DFT results

At the HSE06 hybrid DFT level, orthorhombic ordered Sn0.5Ge0.5S0.5Te0.5 (Pmn2_1) shows a calculated E_g of 1.03 eV. At the WC level, trigonal MoVZr (P3m1) (with the lattice vectors of ZrNbMo) shows a mean density of states in a window of roughly ±0.2 eV centred on E_F of 1.348 states/eV per atom and a mean Fermi velocity ⟨v_F⟩ of 2.739 10⁵ m/s. According to optB88-vdW, zincblende AlN (+1% (001) biaxial strain) has a strain energy per atom of 1.736 meV/atom and an average in-plane stress (σ_xx + σ_yy)/2 (tensile > 0) of 2.562 GPa. At the r²SCAN+D3(BJ) level, monoclinic SiSeS (P2_1) shows a formation energy of -0.67 eV/atom. According to HSE06 hybrid DFT, BaPt2Zn2 (I4/mmm) has a lowest optical-branch frequency at the BZ center (negative for an imaginary mode) of 65.17 cm⁻¹. As measured, GaAs0.5P0.5 (alloy, F-43m) has a band gap of 2.0 eV (300 K). According to HSE12, monoclinic ordered GaAs0.5P0.5 (Cm) has a calculated E_g of 2.04 eV. According to DFT (PBEsol), Ge3Sn (C2/m) has a formation energy of 0.03 eV/atom. At the TM level, orthorhombic Ta2O5 (Pmmn) (-2% (001) biaxial strain) shows a strain energy per atom of 16.18 meV/atom and an average in-plane stress (σ_xx + σ_yy)/2 (tensile > 0) of -8.899 GPa. At the r2SCAN meta-GGA level, orthorhombic Ag3H2F (Immm) (under 1.5 GPa pressure) shows a mean density of states in a window of roughly ±0.2 eV centred on E_F of 0.070 states/eV per atom. According to r2SCAN meta-GGA, CdZn5S5Se (P3m1) has a low-frequency dielectric constant of 8.9. According to rVV10, rhombohedral BiSn2SbS5 (R3m) has a Hill-averaged shear modulus G_H of 14.79 GPa, a Young's modulus (Voigt–Reuss–Hill average) of 39.11 GPa, a C11 of 69.56 GPa, a C12 of 34.10 GPa, a C13 of 25.78 GPa and a C33 of 38.82 GPa. According to DFT (PBEsol), Ti6N (Cmmm) (remark: without LO-TO splitting) has a highest Γ-point phonon frequency of 667 cm⁻¹.